{"compound": "ordered In0.5Ga0.5P0.5Sb0.5", "space_group": "R3m", "system": "-1.5% strain applied along the [11-20] axis", "method": "SevenNet-l3i5 (machine-learned potential)", "mean atomic volume [Å3/atom]": 28.1}
{"compound": "ferroelectric LiNbO3", "space_group": "R3c", "system": "-1% uniaxial strain along [11-20]", "method": "PET-MAD-S 1.6+D3(BJ) (machine-learned potential)", "mean atomic volume [Å3/atom]": 10.3, "lab value": "unstrained LiNbO3 (R3c): volume = 10.62 Å³/atom (diffraction)"}